Simulation summary

PET-OMAD-S (machine-learned potential) predicts that CP2V4 in P-62m (-4.5% uniaxial strain parallel to [11-20]) has an E_strain of 21.25 meV atom⁻¹ and a longitudinal stress in uniaxial tension (+) or compression (−) of -13.61 GPa.
DFT (PBEsol) gives cubic F6K2Si in Fm-3m a static k value of 6.1.
DFT (PBE) predicts that HfSiO4 in P21/c has a calculated E_gap of 3.17 eV. As measured, HfSiO4 (amorphous) has a band gap of 6.0 eV.
PBE+D3(BJ) predicts that Cu2AsF in P-4m2 (remark: doubtful: it relaxed to a cell whose proportions differ from the given one's by over 8%) has an E_f of -0.33 eV atom⁻¹.
DFT (PBEsol) predicts that As4Ca3In2 in Pnnm (-1.5% (010) biaxial strain) has a mean atomic volume of 24.6 A^3/atom.
HSE06@PBE gives orthorhombic N2SiZn a calculated lowest direct bandgap of 4.973 eV.
SCAN predicts that AuInSe2 in P3m1 has a DOS within ~0.2 eV of EF of 0.173 states/eV per atom and a Fermi velocity averaged over the Fermi surface of 3.060 10⁵ m/s.
HSE06 hybrid DFT gives MoS6Sn2 in C2/m (-2.4% (001) biaxial strain) a net magnetic moment μ of 0.22 Bohr magnetons per atom.
PBE0 predicts that InGa3Te4 in P3m1 has a calculated lowest direct bandgap of 1.573 eV.
MS2 gives SeV in P6_3/mmc (remark: not the ground state) a DOS within ~0.2 eV of EF of 0.311 states/eV per atom, a Fermi velocity averaged over the Fermi surface of 4.250 10⁵ m/s, a degree of spin polarisation around EF of -6.49 % and a maximum spin magnetic moment on a single atom of 2.418 μB.
PET-OMAD-S (machine-learned potential) predicts that AlCu2GaSe4 in I-4 has a mean atomic volume of 21.4 A^3/atom.
DFT (PBE) gives Al3N2Sb in P3m1 a D_calc of 4.078 g/cm3, an average nearest-neighbor distance ⟨dNN⟩ of 2.050 Å, a unit cell dimension a of 3.113 Å, a c-axis lattice parameter of 11.19 Å and an average distance from the Sb site to its 4 nearest neighbors of 3.027 Å.
GW (G0W0 from PBE) predicts that O4TiZr in Cmmm has a calculated lowest direct bandgap of 3.729 eV. Experimentally, O4TiZr (alloy, Pbcn) has a band gap of 3.65 eV (diffuse reflectance at room temperature).
DFT (PBEsol) gives a 2D sheet of MoSSe3Ta a DOS within ~0.2 eV of EF of 0.487 states/eV per atom.
DFT (PBEsol) predicts that BiLa2 in I4/mmm (+1.5% (001) biaxial strain) has a relative change in the (001) interplanar spacing of -0.951 %.
DFT (PBEsol) gives Pb5S2Se2Te in Amm2 an E_f of -0.47 eV atom⁻¹.
r2SCAN meta-GGA predicts that zinc-blende CTa has a mean atomic volume of 13.9 A^3/atom. Experimentally, CTa (Fm-3m) has a volume of 11.04 Å³/atom (diffraction).
MACE-MPA-0 (machine-learned potential) gives BiO10P4Ta in Pc a Voigt–Reuss–Hill shear modulus of 18.92 GPa and a Young's modulus E in the Hill approximation of 49.56 GPa.
WC predicts that GeHf3O8 in C2 (+1.12% shear strain between [001] and [010]) (remark: doubtful) has a harmonic mean of the directional hole effective masses of 1.880 mₑ.
rigid-ion Morse (force field) predicts that hexagonal Gd2O3 (-4.5% uniaxial strain parallel to [1-100]) has a mean atomic volume of 15.1 A^3/atom. In experiments on unstrained Gd2O3 (Ia-3), the volume is 15.70 Å³/atom (diffraction).
DFT (PBEsol) predicts that AlInMgO4 in R3m (pressure: 2 GPa) has a mean atomic volume of 11.0 A^3/atom.
revPBE gives wurtzite GeSi in P6_3mc (remark: doubtful) an electron band mass of 0.13 mₑ.
DFT-LDA gives YAl2GaO6 in R3 an electron band mass of 0.38 mₑ.
DFT (PBE) gives MnCoB2 in Pmn21 (-2.4% uniaxial strain along [001]) a unit cell dimension a of 3.038 Å, a lattice parameter b of 5.357 Å, a c-axis lattice parameter of 3.916 Å, a D_calc of 7.061 g/cm3, an average nearest-neighbor distance ⟨dNN⟩ of 1.959 Å and a shortest center-to-vertex distance in the B coordination polyhedron of 1.821 Å.
PBE0 predicts that TiGeSiO6 in P2 (-3.6% uniaxial strain along [001], other dimensions held) has a calculated E_gap of 6.94 eV.
HSE06 hybrid DFT gives SnO2 in P6222 a calculated E_gap of 3.46 eV. In experiments on SnO2 (phase not stated), the band gap is 3.6 eV (bulk, approximate).
MACE-MPA-0 (machine-learned potential) gives face-centered cubic Pt a longitudinal wave speed cL in a polycrystal of 3.913 km/s, a polycrystalline transverse sound velocity of 1.543 km/s and a θD^el of 207.9 K. In the lab, it shows a longitudinal speed of sound of 4.075 km/s (298 K), a transverse speed of sound of 1.73 km/s (293 K) and a Debye temperature of 240 K (low-temperature value).
DFT (PBE) predicts that CoPt2Fe in P4/mmm has a DOS at the Fermi level of 0.755 states/eV per atom, a Fermi velocity averaged over the Fermi surface of 3.698 10⁵ m/s, a degree of spin polarisation around EF of -47.49 % and a maximum spin magnetic moment on a single atom of 3.095 μB.
PBE0@PBE predicts that GeSi2 in Imma has a calculated lowest direct bandgap of 2.178 eV.
revPBE predicts that AgCrS2 in R3m (-4.5% (0001) biaxial strain) has a net magnetic moment μ of 0.75 Bohr magnetons per atom.
DFT (PBE) gives Ni3SbSn3 in Cm (+0.5% (100) biaxial strain) a maximum distance from Sn to its first-shell neighbors of 3.018 Å and a relative change in the (100) interplanar spacing of -0.512 %.
r2SCAN meta-GGA gives Ti3Pb in P63/mmc (+1.2% biaxial strain in the (0001) plane) a unit cell dimension a of 6.027 Å, a c-axis lattice parameter of 4.762 Å, a D_calc of 7.776 g/cm3, an average nearest-neighbor distance ⟨dNN⟩ of 2.930 Å, a shortest center-to-vertex distance in the Ti coordination polyhedron of 2.913 Å and a maximum distance from Ti to its first-shell neighbors of 3.115 Å.